AlB2-type yttrium diboride, biaxially strained by -2.4% in the (0001) plane by PBEsol => volume 11 Å³/atom [measured: unstrained YB2 (P6/mmm): volume 12.12 Å³/atom (diffraction)]
Zr3ScN4 (Pm-3m) by PBEsol => volume 12 Å³/atom
LaRhSi3 (I4mm) by PBEsol => volume 18 Å³/atom
Sr2PdO3 (Immm) by PBEsol => volume 15 Å³/atom [measured: volume 15.10 Å³/atom (diffraction)]
rock-salt PbSe (Fm-3m) by PBE => volume 30 Å³/atom [measured: volume 28.45 Å³/atom (120 K, diffraction)]
wurtzite ZnO (P63mc), +3.6% biaxial strain in the (0001) plane by SevenNet-l3i5 (machine-learned potential) => volume 13 Å³/atom [measured: unstrained ZnO (P63mc): volume 11.90 Å³/atom (293 K, diffraction)]
rock salt strontium sulphide (Fm-3m) by SevenNet-0 (machine-learned potential) => volume 28 Å³/atom [measured: volume 27.14 Å³/atom (diffraction)]
Ca2MoWO8 (I-4) by PBE => volume 13 Å³/atom
hexagonal vanadium diboride by PBE => volume 8 Å³/atom [measured: volume 7.82 Å³/atom (diffraction)]
fluorite-type lutetium dihydride (Fm-3m), 8 GPa by LDA => volume 9 Å³/atom [measured: LuH2 (Fm-3m) at ambient pressure: volume 10.62 Å³/atom (diffraction)]
NaI (Fm-3m) by PBEsol => volume 33 Å³/atom [measured: volume 33.90 Å³/atom (diffraction)]
CuAu-ordered Ga0.5Al0.5As (P-4m2) by PET-OMAD-S (machine-learned potential) => volume 23 Å³/atom
AlB2-type scandium diboride by PBE => volume 10 Å³/atom [measured: volume 10.08 Å³/atom (diffraction)]
TiP-type zirconium monoarsenide (P63/mmc), 8 GPa by PBEsol => volume 19 Å³/atom [measured: ZrAs (P63/mmc) at ambient pressure: volume 20.16 Å³/atom (diffraction)]
Heusler ScCu2Ga (Fm-3m) by PBEsol => volume 14 Å³/atom [measured: volume 14.59 Å³/atom (diffraction)]
boron nitride (F-43m), biaxially strained by +2% in the (111) plane by PET-OMat-S (machine-learned potential) => volume 6 Å³/atom [measured: unstrained BN (F-43m): volume 5.91 Å³/atom (diffraction)]
Rb (Im-3m) by PBEsol => volume 86 Å³/atom [measured: volume 88.37 Å³/atom (77 K, diffraction)]
cubic gallium(III) arsenide by PBE => volume 24 Å³/atom [measured: volume 22.59 Å³/atom (diffraction)]
A15 Nb3Au by PBE => volume 18 Å³/atom [measured: volume 17.56 Å³/atom (diffraction)]
wurtzite zinc(II) sulfide (P63mc), biaxially strained by +0.75% in the (0001) plane by PBEsol => volume 19 Å³/atom [measured: unstrained ZnS (P63mc): volume 19.81 Å³/atom (diffraction)]
B1 zirconium mononitride, biaxially strained by +3.6% in the (001) plane by r2SCAN => volume 13 Å³/atom [measured: unstrained ZrN (Fm-3m): volume 11.99 Å³/atom (diffraction)]
AlBN2 (P-4m2) by PET-MAD-S 1.6+D3(BJ) (machine-learned potential) => volume 8 Å³/atom
cubic rhenium trioxide, biaxially strained by -1% in the (111) plane by PBEsol => volume 13 Å³/atom [measured: unstrained ReO3 (Pm-3m): volume 13.02 Å³/atom (diffraction)]
Sn3SiO8 (Immm) by PBEsol => volume 11 Å³/atom